alpha-quartz-type GaAsO4 (space group P3121) was studied in r2SCAN, where its B0 equals 36 GPa.

Within SCAN, ZrB12 (space group Fm-3m) is found to have a B0 of 243 GPa. As measured, it has a bulk modulus of 234 GPa (from elastic constants measured at low temperature).

Within HSE06, skutterudite CoAs3 is found to have a B0 of 125 GPa. Experimentally, it has a bulk modulus of 101 GPa (skutterudite).

reedmergnerite (NaSi3BO8) was studied in PET-OMat, Reuss's bound at 300 K, on a structure that the potential relaxed and DFT didn't, where its B0 equals 61 GPa. When it is measured, the bulk modulus is 69 GPa (reedmergnerite, single crystal, high-pressure X-ray diffraction).

Within revPBE, hexagonal Fe2P is found to have a B0 of 210 GPa. Measurements on it find a bulk modulus of 165 GPa (powder).

Within rev-vdW-DF2, YbP (space group Fm-3m) is found to have a B0 of 70 GPa. As measured, it has a bulk modulus of 104 GPa (295 K, synchrotron powder X-ray diffraction under pressure).

ZrSiO4 (space group I41/amd) was studied in B3LYP, where its B0 equals 217 GPa. When it is measured, the bulk modulus is 227.98 GPa (zircon, single crystal, 298 K, adiabatic, Hill average from single-crystal elastic constants, ultrasonic pulse).

Within r2SCAN, dwornikite (NiSO4·H2O) is found to have a B0 of 71 GPa. As measured, it has a bulk modulus of 63.4 GPa (single crystal, single-crystal XRD in a diamond-anvil cell to 2.3 GPa).

TiFe (space group Pm-3m) was studied in OFR2, where its B0 equals 211 GPa.

HoPO4 (space group I41/amd) was studied in LAK, Reuss's bound, as under hydrostatic pressure, where its B0 equals 149 GPa. Experimentally, it has a bulk modulus of 152 GPa (zircon, single crystal, 300 K, high-pressure single-crystal XRD).

inverse spinel NiFe2O4 (space group Imma) was studied in HSE06+D3 (remark: D3 may have made this false), where its B0 equals 213 GPa. When NiFe2O4 (Fd-3m) is measured, the bulk modulus is 187.7 GPa (polycrystal, 298 K, adiabatic).

Within HSEsol, GdAl2 (space group Fd-3m) is found to have a B0 of 85 GPa. Measurements on GdAl2 (Fd-3m) find a bulk modulus of 78 GPa.